Calculated properties

When orthorhombic Pb₂AsI in #38 (at p = 3 GPa) is calculated with rev-vdW-DF2, the volume is 30 Å³/atom. When beta′-RuTa is calculated with DFT-LDA, the volume is 15 Å³/atom. As measured, it has a volume of 15.96 Å³/atom (diffraction). When tetragonal SnK₂Cl₆ in #128 is calculated with GGA-PBE, the volume is 30 Å³/atom. Experimentally, it has a volume of 27.61 Å³/atom (diffraction). When orthorhombic Sn₂CGe in #25 is calculated with PET-OMAD-S (machine-learned potential) (remark: doubtful: it relaxed to a cell whose proportions differ from the given one's by over 8%), the volume is 22 Å³/atom. When monoclinic TaHfC₂ in #8 is calculated with GGA-PBE, the volume is 12 Å³/atom. When trigonal ordered MoS₀.₅Se₁.₅ in #164 is calculated with GFN1-xTB (tight binding) (remark: doubtful: it relaxed to a cell whose proportions differ from the given one's by over 8%), the volume is 20 Å³/atom. We ran MACE-MPA-0 (machine-learned potential) on tetragonal ordered Al₀.₅Ga₀.₅ in #123 (at p = 4 GPa) and found that its volume is 16 Å³/atom. When KCuAs in P63/mmc is calculated with DFT-LDA, the volume is 23 Å³/atom. We ran rVV10 on SnHgSeTe in Pm and found that its volume is 29 Å³/atom. We ran revPBE on HfSiO4 in F-43m and found that its volume is 24 Å³/atom. As measured, HfSiO4 (I41/amd) has a volume of 10.73 Å³/atom (diffraction). When rhombohedral TiMg₂SiO₆ in #148 (100% unlike-species pairs, R3̄ ordering) is calculated with rigid-ion Morse (force field), the volume is 10 Å³/atom. We ran r²SCAN on rhombohedral NbNaO₃ in #161 and found that its volume is 12 Å³/atom. Experiment gives it a volume of 11.93 Å³/atom (84 K, diffraction). When tetragonal MgO in #136 (uniaxial strain ε = -2% along [001]) is calculated with GGA-PBEsol, the volume is 12 Å³/atom. When unstrained MgO (Fm-3m) is measured, the volume is 9.35 Å³/atom (300 K, diffraction). We ran PET-OMAD-S (machine-learned potential) on trigonal ordered Ge₀.₇₅Sn₀.₂₅ in #156 and found that its volume is 26 Å³/atom. We ran rev-vdW-DF2 on monoclinic PtHfS₄ in #10 and found that its volume is 20 Å³/atom. We ran MACE-MPA-0 (machine-learned potential) on layered CoLiO₂ (biaxial ε_∥ = +2%, (0001) plane) and found that its volume is 9 Å³/atom. In the lab, unstrained CoLiO2 (R-3m) shows a volume of 8.04 Å³/atom (298 K, diffraction).